{"formula": "Ba2FeWO6", "sg": "Fm-3m", "xc": "DFT (r2SCAN)", "maximum local magnetic moment [μB]": 3.63, "magnetic polarization J [T]": 0.35, "magnitude of the spin polarization at the Fermi level [%]": 100, "magnetic energy difference ΔE = E_other − EFM (lowest-energy other order) [meV per magnetic atom]": 30, "expt.": "Ba2FeWO6 (I4/m): ordered moment = 3.49 μB (for Fe, 10 K, neutron powder diffraction)"}
{"formula": "KO₆OsSrTi", "sg": "F-43m, cubic", "xc": "r2SCAN+rVV10", "maximum local magnetic moment [μB]": 1.09, "magnetic polarization J [T]": 0.00, "magnitude of the spin polarization at the Fermi level [%]": 0.0}
{"formula": "BaCrO₆Te", "sg": "C2, monoclinic", "xc": "r2SCAN+U", "maximum local magnetic moment [μB]": 1.69, "magnetic polarization J [T]": 0.00, "magnetic energy difference ΔE = E_other − EFM (lowest-energy other order) [meV per magnetic atom]": -2}
{"formula": "Cs3MnCl5", "sg": "P63/mcm", "xc": "r2SCAN+rVV10", "maximum local magnetic moment [μB]": 4.50, "magnetic polarization J [T]": 0.00, "magnetic energy difference ΔE = E_other − EFM (lowest-energy other order) [meV per magnetic atom]": -6}